Within HSE06@PBE, Sr4H4Br3Cl (I4mm) is found to have a calculated energy band gap of 4.89 eV.

Within DFT-PBEsol, Co6 Ta1 Ti1 (P-6m2) is found to have an electron-phonon resistivity at 300 K of 19.0 μΩ cm.

rock-salt quicklime (Fm-3m) was studied in DFT-PBEsol, where its atomic volume equals 13.5 Å^3/atom. In experiments on it, the volume is 13.97 Å³/atom (293 K, diffraction).

InAlO3 (R3m) (-1.5% biaxial strain in the (0001) plane) was studied in DFT-PBEsol (remark: without LO-TO splitting), where its top zone-centre optical mode equals 649 cm^-1.

Mg2 N1 Ni3 (R-3m) was studied in SevenNet-0 (machine-learned potential), where its ΔEf equals 0.07 eV atom⁻¹.

Rb4I3F (Pm-3m) was studied in DFT-PBEsol, where its Debye characteristic temperature from elastic data equals 123.2 K.

w-aluminum nitride (-2% (0001) biaxial strain) was studied in PBE+D3(BJ), where its atomic volume equals 10.1 Å^3/atom. Experimentally, unstrained AlN (P63mc) has a volume of 10.43 Å³/atom (diffraction).

Ti3NbN4 (Pm-3m) was studied in PET-OMat-S (machine-learned potential), where its isotropic shear modulus μ (Hill approximation) equals 146.9 GPa, its isotropic Young's modulus in the Voigt–Reuss–Hill (VRH) scheme equals 372.9 GPa, its stiffness matrix element C11 equals 535.6 GPa, its stiffness matrix element C12 equals 136.5 GPa, its stiffness matrix element C44 equals 119.5 GPa and its ν_VRH equals 0.269.

Within DFT (r2SCAN), hexagonal close-packed silver is found to have an atomic volume of 17.3 Å^3/atom. When it is measured, the volume is 17.81 Å³/atom (diffraction).

fluorite-type PtGa2 (Fm-3m) (+1.12% shear strain between [110] and [001]) was studied in PET-OMat-S (machine-learned potential), where its energy relative to the unstrained structure equals 0.154 meV per atom and its τ_shear equals 0.244 GPa.

Hf1 N3 Zr2 (P-3m1) was studied in DFT-PBE, where its calculated energy band gap equals 0.00 eV.

Within PET-MAD-S 1.6 (machine-learned potential), base-centered orthorhombic (BCO) nitinol is found to have an atomic volume of 13.6 Å^3/atom. Experiment gives TiNi (P21/m) a volume of 13.69 Å³/atom (diffraction).

Within DFT-PBEsol, potassium tetrabromoplatinate(II) (P4/mmm) (-2% (001) biaxial strain) is found to have a harmonic mean of the directional hole effective masses of 3.108 m_e, an energy relative to the unstrained structure of 2.715 meV per atom and an average in-plane stress (tensile positive) of -0.655 GPa.

Hf1 N4 Ta1 Ti2 (I-4m2) was studied in DFT-PBEsol, where its atomic volume equals 10.2 Å^3/atom.

half-Heusler TiNiGe was studied in DFT-PBEsol, where its length of lattice vector a equals 5.592 Å, its crystallographic density Dx equals 6.808 g/cm³, its avg. NN distance rNN equals 2.421 Å, its shortest Ge–X distance (X in the first shell) equals 2.421 Å and its distance from Ge to its farthest first-shell neighbor equals 2.421 Å. Measurements on TiNiGe (NiTiSi type, Pnma) find a density of 7.11 g/cm³ (293 K, X-ray density, X-ray diffraction).

Within DFT-PBE, ZrTi3N4 (Pm-3m) is found to have an atomic volume of 10.3 Å^3/atom.